- GaS [R-3m], -1% uniaxial strain along [1-100]: HSE06@PBE calculated minimum direct band gap 2.337 eV [measured: GaS (3-layer polytype, R-3m): band gap = 2.55 eV (film, room-temperature photoluminescence)]
- ordered Cs0.5K0.5F [R-3m]: revPBE calculated minimum direct band gap 5.755 eV